According to DFT (PBE), lanthanum aluminium oxide (I4/mcm, tetragonal) has a calculated min. direct gap of 3.68 eV. When LaAlO3 (R-3c) is measured, the band gap is 5.6 eV (single crystal, optical measurement). According to HSE06 hybrid DFT, Cs2Zn3Se4 (Ibam) has a calculated electronic band gap of 3.3 eV. According to r2SCAN+U, FeNiO$_5$P (C2/c, monoclinic) has a volumetric mass density of 4.29 g cm⁻³ and a ΔE vs. competing phases of 12 meV/atom. At the mBJ level, AuBiK$_2$ (Cmcm, orthorhombic) shows a calculated difference between the lowest direct gap and the fundamental band gap in mBJ of 0.06 eV. According to r2SCAN+U, Ca$_2$NiO$_5$Sr$_2$ (C2/m, monoclinic) has an enthalpy of formation of -2.7 eV per atom. According to r2SCAN+rVV10, K$_2$LiP$_2$V (Ibam, orthorhombic) has a calculated electronic band gap of 0.3 eV. At the r2SCAN meta-GGA level, Lu$_6$Ni$_2$Sn (Immm, orthorhombic) shows a volumetric mass density of 10.17 g cm⁻³, a ΔE vs. competing phases of 21 meV/atom, a cohesive energy E$_c$ of 4.71 eV per atom and a DOS(E$_F$) of 0.64 per eV per atom. At the HSE06 hybrid DFT level, GeInSnTe (P-3m1, trigonal) shows a calculated min. direct gap of 0.38 eV. According to r2SCAN meta-GGA, Cu$_2$K$_2$Te$_4$Zr (P4$_2$/nnm, tetragonal) has an enthalpy of formation of -0.9 eV per atom. According to HSE06 hybrid DFT, Tl3Zn2F7 (I4/mmm) has a calculated min. direct gap of 4.83 eV. According to r2SCAN+U, KMnNO$_4$ (R-3, rhombohedral) has a volumetric mass density of 3.14 g cm⁻³ and a ΔE vs. competing phases of 455 meV/atom. At the DFT (PBE) level, Ruddlesden-Popper Mn$_2$O$_7$Sr$_3$ shows a calculated electronic band gap of 0.5 eV. At the r2SCAN meta-GGA level, CoMn$_2$O$_6$Ta (P1, triclinic) shows an average volume per atom of 11 Å³ per atom. According to r2SCAN+U, Ac$_2$MnNiO$_6$ (R-3, rhombohedral) has a magnetic moment of 0.5 μ_B/atom. At the r2SCAN meta-GGA level, NiAs-type titanium monosulphide shows a calculated electronic band gap of 0.0 eV. According to r2SCAN meta-GGA, BC$_2$U$_5$ (R-3m, rhombohedral) has an average volume per atom of 15 Å³ per atom. According to r2SCAN meta-GGA, SnTh$_2$ (P6$_3$/mmc, hexagonal) has an average volume per atom of 30 Å³ per atom. According to HSE06 under pressure (with r2SCAN's cells and pressures), CsCaSb (P4/nmm) has a volume deformation potential a$_V$ of the HSE06 gap of -4.40 eV and a HSE06 volume deformation potential of the minimum direct band gap of -4.67 eV. At the r2SCAN+U level, O$_{11}$Si$_2$V$_4$ (P1, triclinic) shows a ΔE vs. competing phases of 40 meV/atom. At the r2SCAN meta-GGA level, O$_{11}$SrTa$_4$ (Cmmm, orthorhombic) shows a calculated electronic band gap of 2.4 eV. At the r2SCAN+rVV10 level, Br$_8$TaY (I-4, tetragonal) shows a magnetic moment of 0.0 μ_B/atom. At the HSE06 hybrid DFT level, GeK$_2$Na$_2$PbZn$_2$ (Pmmn, orthorhombic) shows a calculated min. direct gap of 0.35 eV. According to DFT (PBE), Ag$_3$Te$_2$Tl (Pmn2$_1$, orthorhombic) has an average volume per atom of 29 Å³ per atom. At the r2SCAN+U level, cobalt(II) tellurite (R-3, rhombohedral) shows a volumetric mass density of 5.02 g cm⁻³.